## SnC (tin carbide) (space group R3m, No. 160)
r2SCAN results
V/N: 16.1 Å^3/atom

## NbWSi2C4 (space group P3m1, No. 156)
PET-OMAD-S (machine-learned potential) results
V/N: 11.8 Å^3/atom

## cotunnite-type cadmium fluoride, (010) biaxial strain, ε = +1%
r2SCAN results
V/N: 12.2 Å^3/atom
expt.: unstrained CdF2 (Fm-3m): volume 13.03 Å³/atom (diffraction)

## Mg4Sn3S7 (space group Imm2, No. 44)
PBEsol results
V/N: 20.4 Å^3/atom

## HfWS4 (space group C2/m)
rev-vdW-DF2 results
V/N: 19.5 Å^3/atom

## CaAu2Sn7 (space group I4/mmm, No. 139), uniaxial strain ∥ [001]: +2.25%
r2SCAN results
V/N: 26.4 Å^3/atom

## SiSSe (space group Pmm2)
MACE-MPA-0+D3(BJ) (machine-learned potential) results
V/N: 23.4 Å^3/atom

## LaYNi4Si4 (space group Cmmm, No. 65)
HSE06 results
V/N: 15.4 Å^3/atom